## PtSe4Sn (P3m1, No. 156)
PBE+rVV10L results
volume: 24 Å³/atom

## CdO3Sn (C2/m, No. 12), -1% equibiaxial strain in (001)
DFT (r2SCAN) results
lattice constant a: 12.15 Å
lattice constant b: 3.232 Å
lattice constant c: 6.787 Å
density: 7.034 g/cm³
mean distance to the nearest neighbour: 2.068 Å
shortest distance from Sn to its first shell of neighbours: 1.991 Å
experimental value: unstrained CdO3Sn (perovskite type, Pnma): density = 7.615 g/cm³ (X-ray cell volume)

## Se3TeV2 (Pmn21, No. 31), constrained to the Mo2Se3Te lattice
PBE+D3(BJ) results
net magnetic moment: 0.3 μB/atom

## cubic O3PbZr (Pm-3m, No. 221)
DFT (PBE) results
shear modulus (Hill average): 76.44 GPa
Young's modulus (Hill average): 196.7 GPa
elastic constant C11: 287.8 GPa
elastic constant C12: 86.90 GPa
elastic constant C44: 63.60 GPa
experimental value: C11 = 212.3 GPa (cubic perovskite, single crystal, paraelectric phase, about 151 K above the antiferroelectric transition, Brillouin light scattering), C44 = 71.3 GPa (cubic perovskite, single crystal, paraelectric phase, about 151 K above the antiferroelectric transition, Brillouin light scattering)

## YScInN3 (P3m1), +1.6% biaxial strain in the (10-10) plane, other dimensions held
DFT (PBEsol) results
lowest optical phonon at the zone centre (negative if imaginary): 90.88 cm⁻¹
mean electronic relative permittivity: 9.522
long-wavelength refractive index (mean over directions): 3.086

## MoSe8Ta2 (Cmmm, No. 65)
r²SCAN+rVV10 results
density of states within about 0.4 eV of the Fermi level: 0.551 states/eV per atom

## Cu4OS (P-43m, No. 215)
hybrid DFT (HSE06) results
calculated band gap: 2.0 eV

## CuNi (I41/amd, No. 141), +1.5% equibiaxial strain in (001)
EAM (force field) results
energy relative to the unstrained cell: 2.040 meV/atom
mean in-plane stress, positive in tension: 1.792 GPa

## Fe2LuO4 (C2/m, No. 12), -2% equibiaxial strain in (001)
DFT (PBE) results
longest distance from Fe to its first shell of neighbours: 2.302 Å
strain normal to the (001) plane: 3.038 %

## bromargyrite (AgBr)
DFT (PBE) results
volume: 25 Å³/atom
experimental value: volume = 24.07 Å³/atom (diffraction)

## L10 FePd (P4/mmm)
DFT (PBE) results
volume: 14 Å³/atom

## AgAs2CuEu2 (P-6m2, No. 187)
DFT (PBE) results
largest spin moment on one atom: 6.992 μB

## BiCl3, isolated sheet
rSCAN results
remark: doubtful: it includes the strain energy of another functional's geometry
formation energy: -1.1 eV/atom

## α-quartz GeO2 (P3221), +2.4% biaxial strain in the (0001) plane
DFT (PBE) results
lattice constant a: 5.210 Å
lattice constant c: 5.696 Å
density: 3.892 g/cm³
mean distance to the nearest neighbour: 1.767 Å
shortest distance from O to its first shell of neighbours: 1.767 Å
longest distance from O to its first shell of neighbours: 1.771 Å
experimental value: unstrained GeO2 (hexagonal quartz-like, P3121): density = 4.28 g/cm³; unstrained GeO2 (trigonal, C8 type, P3121): a = 4.972, c = 5.684 Å

## In2GaAlN4 (P3m1), +2.4% uniaxial strain along [0001], other dimensions held
DFT (PBEsol) results
energy relative to the unstrained cell: 7.089 meV/atom
uniaxial stress, positive in tension: 7.316 GPa

## KMgN2Sc (P-4m2, No. 115), uniaxial strain ε = +0.8% along [001]
DFT (PBEsol) results
volume: 19 Å³/atom

## rhombohedral BaO3Ti, -3% equibiaxial strain in (0001)
DFT (PBEsol) results
strain normal to the (0001) plane: 1.190 %

## Al6TiW (P4/mmm, No. 123)
EAM (force field) results
remark: doubtful: it relaxed to a cell whose proportions differ from the given one's by over 8%
lowest optical phonon at the zone centre (negative if imaginary): 85.02 cm⁻¹

## GeO8Si2Sn (Pmmm, No. 47), uniaxial strain ε = +1.6% along [010]
DFT (PBEsol) results
hole mass (harmonic mean over directions): 1.421 m_e
energy relative to the unstrained cell: 3.127 meV/atom
uniaxial stress, positive in tension: 7.024 GPa

## Sc2Se2Te, sheet, +2.4% biaxial strain in its plane
DFT (PBEsol) results
lowest optical phonon at the zone centre (negative if imaginary): 58.52 cm⁻¹

## In3Te4 (Fd-3m, No. 227)
DFT (PBEsol) results
formation energy: -0.2 eV/atom

## Nb2TiWO8 (Cm), +1.5% uniaxial strain along [001]
DFT (LDA) results
density of states within about 0.4 eV of the Fermi level: 0.382 states/eV per atom

## NbO5Ta (Pm, No. 6), +3% equibiaxial strain in (001)
DFT (PBEsol) results
remark: doubtful
mean electron effective mass: 0.43 m_e

## MnFe2Ni3 (Pmma), +0.75% uniaxial strain along [001]
DFT (PBE) results
volume: 11 Å³/atom